Task: estimate the PET-OMat-S (machine-learned potential) result for the (1 1 0) surface plane of beta-brass (CuZn) (8.4 Å film).
Answer: surface energy 1.10 J/m2

Q: What does r2SCAN+rVV10 give for the (11-20) surface of Pb5SeTe4 in R-3m (4.5 Å film)?
A: The ionization potential is 4.85 eV.

Q: What does r2SCAN give for monoclinic AuCoNi2Sn4 in P2/m, #10 (remark: doubtful: it includes the strain energy of another functional's geometry)?
A: The enthalpy of formation is -0.14 eV/atom.

Q: What does PBE give for rhombohedral AgCo in R-3m, #166?
A: The density of states N(E) averaged over approximately E_F ± 0.4 eV is 1.060 states/eV per atom, the spin polarization near the Fermi level is -70.63 % and the largest atomic spin magnetic moment is 1.766 μB.

Task: estimate the MACE-MPA-0 (machine-learned potential) result for W2Co3Mo3 in C2.
Answer: enthalpy of formation 0.19 eV/atom

Task: estimate the PW91 result for the (010) surface of MgBe3O4 in Cm (7.1 Å film).
Answer: electron affinity (EA) 1.98 eV

Q: What does r2SCAN give for a Li-on-Mg substitution (site 2 of 3) in trigonal ordered Mg0.5Cd0.5 in P3m1, #156 (16.7% Li)?
A: The density of states N(E) averaged over approximately E_F ± 0.4 eV is 0.315 states/eV per atom.

Q: What does RPBE give for corundum O3V2 in R-3c, #167?
A: The theoretical E_g is 0.00 eV.
Experimentally, O3V2 (monoclinic, antiferromagnetic insulator, C2/c) has a band gap of 0.75 eV (single crystal, optical conductivity).